{"formula": "Al₃PAsSb", "sg": "P3m1", "xc": "DFT (r2SCAN)", "Hill shear modulus [GPa]": 41.57, "Young's modulus (Voigt–Reuss–Hill average) [GPa]": 104.3, "elastic modulus C11 [GPa]": 132.7, "elastic modulus C12 [GPa]": 42.04, "elastic modulus C13 [GPa]": 35.68}
{"formula": "AlGaIn₄P₆", "sg": "Cm", "case": "under +1.12% shear between [001] and [010]", "xc": "HSE06@PBE", "calculated electronic band gap [eV]": 1.77}
{"formula": "HfFe₃Cs₂F₁₂", "sg": "C2/m", "xc": "PBE+U", "a-axis lattice constant [angstrom]": 13.12, "b [angstrom]": 7.594, "lattice constant c [angstrom]": 7.911, "lattice parameter β (conventional cell) [degrees]": 123.6}
{"formula": "SnTiSe₄", "case": "two-dimensional crystal, isotropic in-plane strain of +4.8%", "xc": "DFT (PBEsol)", "vacuum work function [eV]": 6.04}
{"formula": "MgCsF₃", "sg": "Pm3̄m", "xc": "DFT (r2SCAN)", "volume per atom [A^3/atom]": 14.7}
{"formula": "Al₂Th₃", "sg": "P4/mbm", "case": "biaxial ε_∥ = +1.5%, (001) plane", "xc": "DFT (r2SCAN)", "remark": "without LO-TO splitting", "highest optical phonon frequency at Γ [cm⁻¹]": 300}
{"formula": "Nb3Ni20B6", "sg": "Fm-3m", "xc": "DFT (PBE)", "formation enthalpy [eV/atom]": -0.35}
{"formula": "SnPbZn₂", "sg": "Pm", "xc": "optB86b-vdW", "electronic density of states near the Fermi level (within about 0.2 eV) [states/eV per atom]": 0.393, "⟨v_F⟩ [10⁵ m/s]": 11.29}
{"formula": "CSi3", "sg": "R-3m", "xc": "DFT (LDA)", "K_0 [GPa]": 131}
{"formula": "Sn₂CGe", "sg": "R3m", "xc": "revPBE", "volume per atom [A^3/atom]": 23.2}
{"formula": "Ba3SrTa2O9", "sg": "P-3m1", "case": "+2% biaxial strain in the (11-20) plane", "xc": "DFT (PBEsol)", "a-axis lattice constant [angstrom]": 6.013, "lattice constant c [angstrom]": 7.727, "D_calc [g cm⁻³]": 7.018, "mean nearest-neighbour (NN) spacing [angstrom]": 2.178, "shortest center-to-vertex distance in the Ba coordination polyhedron [angstrom]": 2.845, "largest Ba–ligand distance in the first coordination shell [angstrom]": 3.043, "measured": "unstrained Ba3SrTa2O9 (P-3m1): a = 5.95, c = 7.47 Å (powder)"}
{"formula": "ZnO", "sg": "P4/mmm", "case": "biaxial ε_∥ = +1.2%, (001) plane", "xc": "DFT (LDA)", "E_strained − E_unstrained [meV/atom]": 6.007}